Calculated properties

compound	symmetry	lab value	method	V/N [Å^3/atom]
ZrTeO₄	P2₁/c	-	r2SCAN+rVV10	13.1
Ca2ZnN2	I4/mmm	volume 16.26 Å³/atom (diffraction)	r2SCAN+rVV10	15.8
Al₂Sr	P4/nmm	-	r2SCAN	26.3
HfTeSe	Pnma	-	r2SCAN	30.3
AuPtRh₈	P4/mmm	-	r2SCAN	14.3
IrThGe₂	Cmcm	-	r2SCAN	20.1
Hf₅Ga₂N₆	P-3m1	-	r2SCAN	13.0
TiLiO₂	I4₁/amd	-	PBE	8.8
NiCoGe₂	Pmn2₁	-	r2SCAN	13.1
Hf₃PbSi₄O₁₆	P-4m2	-	r2SCAN+rVV10	10.9
CaF2-type FeSi₂	-	FeSi2 (P4/mmm): volume 12.47 Å³/atom (diffraction)	r2SCAN	12.9
Pd₂LaP₂	I4/mmm	-	r2SCAN	17.6